Calculated properties

Within PET-OMat-S (machine-learned potential), Li₂Ag₄ZnPb [No. 166] is found to have an E_form of -0.17 eV/atom.

Within PBE, KScPBr [R3m] is found to have an E_form of -1.29 eV/atom.

Within PW91, SrCaSn₂O₆ [No. 123] (remark: doubtful: it includes the strain energy of another functional's geometry) is found to have an E_form of -2.20 eV/atom.

MgSiAs2 [R-3m] was studied in PBE, where its E_form equals -0.12 eV/atom.

WPdGe [P4/nmm] was studied in rev-vdW-DF2, where its E_form equals 0.08 eV/atom.

GeSiSb₂ [No. 160] was studied in MACE-MPA-0 (machine-learned potential) (remark: doubtful: it includes the strain energy of another functional's geometry), where its E_form equals 0.25 eV/atom.

Within LDA, Sc₄Ga₃PN₈ [No. 6] (remark: doubtful: it includes the strain energy of another functional's geometry) is found to have an E_form of -1.25 eV/atom.

ferroelectric LiTaO₃ was studied in TPSS (remark: doubtful: it includes the strain energy of another functional's geometry), where its E_form equals -2.71 eV/atom. Measurements on it find a formation enthalpy of -1416 kJ/mol (rhombohedral, powder, 298 K, oxide melt solution calorimetry with thermochemical cycle).

Within SCAN, In₄Al₂B₂Sb₃As₅ [No. 1] (remark: doubtful: it includes the strain energy of another functional's geometry) is found to have an E_form of -0.04 eV/atom.

Within rev-vdW-DF2, PbGeSSe [No. 31] is found to have an E_form of -0.44 eV/atom.

Within LAK, Y2TaNbO8 [C2] (remark: doubtful: it includes the strain energy of another functional's geometry) is found to have an E_form of -3.57 eV/atom.

TiMnCuAs [No. 141] was studied in PBE, where its E_form equals -0.38 eV/atom.